Calculated properties

| compound | symmetry | case | theory | remark | result | experiment |
|---|---|---|---|---|---|---|
| Mo6RhAl | Pm-3, No. 200 | - | hybrid DFT (HSE06) | - | theoretical band gap 0.00 eV | - |
| Fr2AsOClF4 | I4mm | - | DFT (PBEsol) | - | formation energy -2.11 eV/atom | - |
| BeHg3S4 | I-42m, No. 121 | - | TASK | - | theoretical smallest direct gap 1.416 eV | - |
| BeHg3TeS3 | R3m, No. 160 | - | r²SCAN+rVV10 | - | theoretical band gap 0.68 eV | - |
| Hg4Zn3Se2Te5 | R3m | +1.6% biaxial strain in the (11-20) plane | DFT (r2SCAN) | - | strain normal to the (11-20) plane -1.428 % | - |
| Al2STe2 | Imm2, No. 44 | - | DFT (PBEsol) | without LO-TO splitting | highest zone-center phonon 460 cm-1 | - |
| Mn8C3N | C2/m, No. 12 | - | hybrid DFT (HSE06) | doubtful | density of states within about 0.4 eV of the Fermi level 0.293 states/eV per atom; spin polarisation near the Fermi level -22.80 %; largest spin moment on one atom 3.408 μB; energy of mixing from Mn2N and Mn2C in the Pnnm structure 50.67 meV/atom | - |
| MgCdS2 | P-4m2, No. 115 | - | DFT (r2SCAN) | - | static dielectric constant 7.5 | - |
| SrCaAg4S4 | C2/m, No. 12 | - | DFT (PBEsol) | - | hole mass (harmonic mean over directions) 0.336 m_e; shear modulus (Hill average) 28.50 GPa; Young's modulus (Hill average) 75.03 GPa; Poisson's ratio (Hill average) 0.316; longitudinal speed of sound in a polycrystal 4.370 km/s | - |
| AgIn5S8 | P-42m, No. 111 | - | SCAN | - | electron effective mass 0.21 m_e | AgIn5S8 (alloy, Fd-3m): electron mass 0.2 m_e (fit to temperature-dependent Hall data) |
| CdIn2SiO6 | R-3, No. 148 | - | PET-OMAD-S (machine-learned potential) | - | shear modulus (Hill average) 72.57 GPa; Young's modulus (Hill average) 188.4 GPa; elastic constant C11 307.6 GPa; elastic constant C12 143.2 GPa; elastic constant C13 61.05 GPa; elastic constant C33 272.9 GPa | - |
| Rb2Li2ThO4 | C2/m | - | DFT (PBEsol) | - | static dielectric constant 10.9 | - |
| trigonal selenium | - | -2.25% equibiaxial strain in (10-10), other strain components zero | r²SCAN+D4 | - | theoretical smallest direct gap 1.525 eV | unstrained Se (P3221): smallest direct gap 1.95 eV (at an unstated temperature) |
| GaAlNAs | Cc | on the lattice of GaAlNP | evGW0@r²SCAN | - | theoretical band gap 2.17 eV | - |
| B3 magnesium telluride | - | +1.6% equibiaxial strain in (001), other strain components zero | DFT (r2SCAN) | - | theoretical smallest direct gap 2.919 eV | unstrained MgTe (F-43m): band gap 3.6 eV |
| TiPb2S3Se3 | P3m1, No. 156 | - | rVV10 | without LO-TO splitting | highest zone-center phonon 257 cm-1 | - |
| Ca2CdI5Br | Cm, No. 8 | - | SevenNet-l3i5+D3(BJ) (machine-learned potential) | - | shear modulus (Hill average) 6.33 GPa; Young's modulus (Hill average) 16.56 GPa; highest zone-centre vibration of the computed cell 191.6 cm⁻¹; energy of mixing from Ca2CdI6 and Ca2CdBr6 in the C2/m structure 3.635 meV/atom; Poisson's ratio (Hill average) 0.309 | - |
| AgCuIn2Te4 | I-42m, No. 121 | - | DFT (r2SCAN) | - | volume 32.1 Å³/atom | - |
| SrZrSi2O7 | C2, No. 5 | +2% equibiaxial strain in (001), other strain components zero | DFT (r2SCAN) | - | lowest optical phonon at the zone centre (negative if imaginary) 47.69 cm⁻¹; mean electronic relative permittivity 3.184; long-wavelength refractive index (mean over directions) 1.784 | - |
| InGaNAs | P3m1, No. 156 | - | MACE-MPA-0 (machine-learned potential) | - | elastic constant C44 29.31 GPa; Poisson's ratio (Hill average) 0.324; longitudinal speed of sound in a polycrystal 4.609 km/s; transverse speed of sound in a polycrystal 2.351 km/s; elastic Debye temperature 290.3 K | - |
| strontium gallate | P21, No. 4 | - | GAM | - | formation energy -2.06 eV/atom | - |
| Cs2ZnSiTe4 | I-42m, No. 121 | - | PET-OMat-S (machine-learned potential) | - | volume 38.7 Å³/atom | - |
| ZrMoGeS6 | P3m1 | - | r²SCAN+rVV10 | - | density of states within about 0.2 eV of the Fermi level 0.193 states/eV per atom | - |
| BiInSb2S6 | Imm2, No. 44 | - | DFT (r2SCAN) | - | lowest optical phonon at the zone centre (negative if imaginary) -66.88 cm⁻¹ | - |